{"formula": "monoclinic Ga2Ge2O7", "sg": "C2/m", "xc": "DFT (PBEsol)", "volume [Å³ per atom]": 11.4}
{"formula": "orthorhombic RuPdBe2", "sg": "Pmma", "xc": "DFT (PBEsol)", "magnetic moment [μB per atom]": 0.00}
{"formula": "orthorhombic CaAl2O4", "sg": "Pmmn", "xc": "r2SCAN meta-GGA", "formation energy [eV per atom]": -3.31, "lab value": "CaAl2O4 (P21/c): formation enthalpy = -2327 kJ/mol (298 K)"}
{"formula": "orthorhombic Pt3InSn5(010)", "sg": "Imm2", "xc": "r2SCAN meta-GGA", "surface energy [J/m²]": 0.71}
{"formula": "orthorhombic Al5As3Se3(010)", "sg": "Pmc2_1", "xc": "r2SCAN+rVV10", "ionization energy [eV]": 6.06}
{"formula": "orthorhombic LiIO3", "sg": "Pnma", "xc": "HSE06 hybrid DFT", "volume [Å³ per atom]": 12.3, "lab value": "LiIO3 (P42/n): volume = 14.76 Å³/atom (diffraction)"}
{"formula": "tetragonal CsPd9Te4", "sg": "I4/mcm", "xc": "r2SCAN meta-GGA", "magnetic moment [μB per atom]": 0.00}
{"formula": "D023 TiAl3", "sg": "I4/mmm", "xc": "r2SCAN meta-GGA", "volume [Å³ per atom]": 15.6}
{"formula": "triclinic PbCu6MnW8O32", "sg": "P1", "xc": "r2SCAN+U", "density [g/cm³]": 7.80}
{"formula": "cubic BaPtBi", "sg": "P2_13", "xc": "r2SCAN meta-GGA", "remark": "with spin-orbit coupling", "energy above competing phases [meV/atom]": 56}
{"formula": "orthorhombic RhPdAgIn2", "sg": "Cmmm", "xc": "a learned potential, on a structure that the potential relaxed and DFT didn't", "volume by a learned potential, on a structure that it relaxed and DFT didn't [Å³ per atom]": 16.65, "formation energy by a learned potential, on a structure that it relaxed and DFT didn't [eV per atom]": -0.403, "energy above rivals by a learned potential, on a structure that it relaxed and DFT didn't [meV per atom]": 67}
{"formula": "half-Heusler TiPtGe", "case": "elements: metals", "xc": "r2SCAN meta-GGA", "energy of the cheapest swap of two unlike atoms [eV]": 3.80}
{"formula": "AgMg6GaSe8", "sg": "Cm", "xc": "HSE06 hybrid DFT", "calculated band gap [eV]": 1.91}
{"formula": "orthorhombic Ta2C(110)", "sg": "Cmce", "xc": "r2SCAN meta-GGA", "work function [eV]": 4.17}
{"formula": "monoclinic Ag2Au3Sc5O10", "sg": "C2/m", "xc": "r2SCAN meta-GGA", "formation energy [eV per atom]": -2.46}
{"formula": "monoclinic Co2O3", "sg": "Cm", "xc": "r2SCAN+U+rVV10", "magnetic moment [μB per atom]": 0.00}
{"formula": "triclinic K7Mo3O13", "sg": "P-1", "xc": "r2SCAN+U", "formation energy [eV per atom]": -2.07}
{"formula": "orthorhombic Hf4CuAu3", "sg": "Pmm2", "xc": "r2SCAN meta-GGA", "shear modulus [GPa]": 26, "Young's modulus [GPa]": 75}
{"formula": "trigonal LiTa6Nb12C15S6", "sg": "P31m", "xc": "r2SCAN meta-GGA", "states at Fermi level [per eV per atom]": 0.12}
{"formula": "rhombohedral SrMgSn2O6", "sg": "R-3", "xc": "HSE06 hybrid DFT", "calculated band gap [eV]": 4.38}
{"formula": "ZrSn3O8", "sg": "P-421m", "xc": "r2SCAN meta-GGA", "magnetic moment [μB per atom]": 0.00}
{"formula": "tetragonal LaInSb", "sg": "P4/nmm", "xc": "DFT (PBEsol)", "shear modulus [GPa]": 14, "Young's modulus [GPa]": 39}
{"formula": "cubic Nd3AcCu4O12", "sg": "Im-3", "xc": "r2SCAN meta-GGA", "shear modulus [GPa]": 86, "Young's modulus [GPa]": 222}
{"formula": "trigonal Rb2TlAs2Cl9", "sg": "P-3m1", "case": "S at the Cl position", "xc": "r2SCAN+rVV10, against HSE06's band edges", "defect's acceptor level, above the valence-band top [eV]": 0.72, "defect's deepest level, from the nearer band edge [eV]": 0.72, "defect's classical barrier to capture [eV]": 1.08}
{"formula": "trigonal K2Ni2Ti2O7(10-11)", "sg": "P-31m", "xc": "r2SCAN+U", "ionization energy [eV]": 3.75}
{"formula": "triclinic Sr4Sm4Ga3AlO16", "sg": "P-1", "xc": "rev-vdW-DF2", "remark": "4f moments left out", "magnetic moment [μB per atom]": 0.00}
{"formula": "triclinic PbBi6O4(PO4)4(001)", "sg": "P-1", "case": "against: InP", "xc": "HSE06, as a correction to r2SCAN", "remark": "about 0.9 eV less on a face of like energy", "ionisation energy by HSE06 [eV]": 7.27, "electron affinity by HSE06 [eV]": 2.57}
{"formula": "Sr2BiO4", "sg": "Pbam", "xc": "r2SCAN+rVV10", "formation energy [eV per atom]": -2.32}
{"formula": "MgTl2SiP4", "sg": "I-42m", "xc": "r2SCAN meta-GGA", "volume [Å³ per atom]": 24.0}
{"formula": "tetragonal CsTa6Te4", "sg": "P4/mmm", "xc": "a learned potential, on a structure that the potential relaxed and DFT didn't", "volume by a learned potential, on a structure that it relaxed and DFT didn't [Å³ per atom]": 25.97, "formation energy by a learned potential, on a structure that it relaxed and DFT didn't [eV per atom]": -0.370, "energy above rivals by a learned potential, on a structure that it relaxed and DFT didn't [meV per atom]": 81}
{"formula": "monoclinic Fe2CoAl8(40-1)", "sg": "C2/m", "xc": "r2SCAN meta-GGA", "work function [eV]": 3.97}
{"formula": "orthorhombic AlTe3(110)", "sg": "Ibam", "xc": "r2SCAN+D4", "remark": "perhaps lowered by a distortion", "surface energy [J/m²]": 0.15}